Simulation summary

Crystal  Symmetry  System  Method  Remark  Result  lab value
FeMg6Ge2 (iron magnesium germanide)  P-62m  biaxially strained by -4.5% in the (11-20) plane  BEEF-vdW  -  theoretical band gap 0.00 eV  -
Ba2VO3H  Immm  at 3 GPa  HSE06 hybrid DFT  -  theoretical band gap 2.94 eV  -
U-Re compound URe2  Cmcm  -  HSE12s  -  theoretical band gap 0.00 eV  -
B2 MnPd  -  biaxially strained by +1.2% in the (001) plane  HSE06 hybrid DFT  not the ground state  theoretical band gap 0.00 eV  unstrained MnPd (P4/mmm): band gap 0 eV (metallic, no gap)
benitoite-type BaSi4O9  -  -  HSE06 hybrid DFT  -  theoretical band gap 6.22 eV  -
Y-Tl compound Y3Tl  Pm-3m  -  PET-OMat-S (machine-learned potential)  -  longitudinal speed of sound in a polycrystal 3.399 km/s; transverse speed of sound in a polycrystal 1.881 km/s; elastic Debye temperature 203.0 K  -
Cr7Ge (chromium germanide)  Pm-3  -  r2SCAN+rVV10  -  density of states within about 0.2 eV of the Fermi level 0.756 states/eV per atom  -
In4Al2N3P3  P3m1  -  r2SCAN meta-GGA  -  energy of formation -0.28 eV/atom  -
Co-Ni compound CoNi  P4/nmm  -  DFT (PBEsol)  -  volume 10.4 Å³/atom  -
RuCoNi2Al6  P3m1  -  DFT (PBEsol)  -  density of states within about 0.2 eV of the Fermi level 0.586 states/eV per atom; shear modulus (Hill average) 74.36 GPa; Young's modulus (Hill average) 190.7 GPa; elastic constant C11 234.9 GPa; elastic constant C12 101.3 GPa; elastic constant C13 88.72 GPa  -
C6H7N3OS  P21/c  at 3 GPa  HSE06+D3  -  volume 9.0 Å³/atom  C6H7N3OS (P21/c) at ambient pressure: volume 9.96 Å³/atom (294 K, diffraction)
SrMn3O4 (strontium manganese oxide)  Cmmm  -  PBEsol+SOC  -  net moment 1.37 μB/atom  -
half-Heusler ScAuSn  F-43m  -  OFR2  -  energy of formation -0.83 eV/atom  -
Sn2GeCuSe4  Pm  -  rVV10  -  volume 26.1 Å³/atom  -
rock-salt CdS  Fm-3m  biaxially strained by -3% in the (110) plane  r2SCAN meta-GGA  -  energy relative to the unstrained cell 17.78 meV/atom; mean in-plane stress, positive in tension -4.562 GPa  -
W2Fe3Sb (tungsten iron antimonide)  P63/mmc  -  r2SCAN meta-GGA  doubtful  volume 14.2 Å³/atom  -
Ti2GeN  P63/mmc  +6.75% shear strain between [0001] and [1-100]  r2SCAN meta-GGA  -  mean distance to the nearest neighbour 2.201 Å; shortest distance from Ge to its first shell of neighbours 2.611 Å; longest distance from Ge to its first shell of neighbours 3.030 Å  -
Co6PtGe4  P3m1  -1.5% biaxial strain in the (0001) plane  HSE06 hybrid DFT  doubtful: this method may have relaxed the cell to another structure than the given one  net moment 0.81 μB/atom  -
alpha-nitrogen (N)  -  at 1.5 gigapascals  mTASK  doubtful: the differences between the cells may be largely numerical noise or rounding  mean electron mass 2.13 m_e  -
MgLaIrGe2 (magnesium lanthanum iridium germanide)  I-4m2  under uniaxial strain of +3.6% in the [001] direction  BLYP  -  density of states within about 0.2 eV of the Fermi level 0.538 states/eV per atom; energy relative to the unstrained cell 7.780 meV/atom; uniaxial stress, positive in tension 3.053 GPa  -
BeP2 (beryllium phosphide)  P21/c  +1% biaxial strain in (010), no Poisson relaxation  GLLB-SC  -  hole mass (harmonic mean over directions) 0.457 m_e  -
SrRh2O6 (strontium rhodium oxide)  P-31m  -  DFT (PBEsol)  -  bulk modulus 96 GPa  -
InGa6As5Bi2  Imm2  -  PET-MAD-S 1.6 (machine-learned potential)  -  volume 26.0 Å³/atom  -
Rh4Ir2In2BC  I4/mmm  -  SCAN  -  density of states within about 0.2 eV of the Fermi level 0.499 states/eV per atom  -